{"formula": "Ta₄Nb₄HfTiC₁₀", "sg": "P2/m", "xc": "MACE-MPA-0 (machine-learned potential)", "V/N [A^3/atom]": 11.3}
{"formula": "LaAlGe₂", "sg": "Cmcm", "xc": "r2SCAN", "V/N [A^3/atom]": 22.6}
{"formula": "Co₂GaSn₃", "sg": "Fmm2", "xc": "PBEsol", "V/N [A^3/atom]": 16.7}
{"formula": "ordered Ga₀.₅Al₀.₅Bi", "sg": "R3m", "xc": "PBEsol", "V/N [A^3/atom]": 31.9}
{"formula": "GaSnBi", "sg": "Cm", "xc": "HSE12s", "remark": "doubtful: the k-mesh, or the interpolation on it, may be too coarse", "V/N [A^3/atom]": 25.7}
{"formula": "InGaAl₂N₃P", "sg": "Cm", "xc": "r2SCAN", "V/N [A^3/atom]": 13.9}
{"formula": "Zr₄NiCu", "sg": "I422", "xc": "MACE-MPA-0 (machine-learned potential)", "V/N [A^3/atom]": 19.0}
{"formula": "Hf₂AgCu", "sg": "P4mm", "xc": "MACE-MPA-0 (machine-learned potential)", "V/N [A^3/atom]": 18.1}
{"formula": "Pd₂In₃Pb", "sg": "Fmm2", "xc": "MACE-MPA-0 (machine-learned potential)", "V/N [A^3/atom]": 21.8}
{"formula": "MoAlSb", "sg": "I4mm", "xc": "PBEsol", "V/N [A^3/atom]": 16.9}
{"formula": "Mo₂S₂TeSe", "sg": "Imm2", "xc": "r2SCAN", "V/N [A^3/atom]": 21.3}
{"formula": "Fr2HgF2Cl2", "sg": "I4/mmm", "xc": "PBEsol", "V/N [A^3/atom]": 28.2}
{"formula": "Nb4InAlC2", "sg": "Amm2", "xc": "r2SCAN", "V/N [A^3/atom]": 15.2}
{"formula": "La2AsSb", "sg": "P63/mmc", "xc": "r2SCAN+rVV10", "V/N [A^3/atom]": 32.6}
{"formula": "La₂CrFeB₈", "sg": "Amm2", "xc": "PBEsol", "V/N [A^3/atom]": 10.5}
{"formula": "MgCe₂Cu₂", "sg": "P4/mbm", "xc": "SevenNet-l3i5 (machine-learned potential)", "V/N [A^3/atom]": 22.2}
{"formula": "Sb₄SeSTe₄", "sg": "Pm", "xc": "HSE06+D3(BJ)", "V/N [A^3/atom]": 28.3}
{"formula": "RhCoHgAl", "sg": "F4̄3m", "xc": "PBEsol", "V/N [A^3/atom]": 14.3}
{"formula": "Hf8C4N", "sg": "R-3m", "xc": "r2SCAN", "V/N [A^3/atom]": 15.0}
{"formula": "Co₂Pd₃Ni", "sg": "P1", "xc": "r2SCAN", "V/N [A^3/atom]": 13.1}
{"formula": "Sr₄CdInAg₈Ga₆", "sg": "I4̄2m", "xc": "r2SCAN", "V/N [A^3/atom]": 22.6}
{"formula": "MoRhCo₂", "sg": "P3m1", "xc": "PBEsol", "V/N [A^3/atom]": 12.5}
{"formula": "half-Heusler MnPtSn", "sg": "F4̄3m", "observed": "volume 20.48 Å³/atom (diffraction)", "xc": "TM", "V/N [A^3/atom]": 19.3}
{"formula": "Sr₂Mg₂GaSn", "sg": "P2₁/m", "xc": "r2SCAN+rVV10", "V/N [A^3/atom]": 28.7}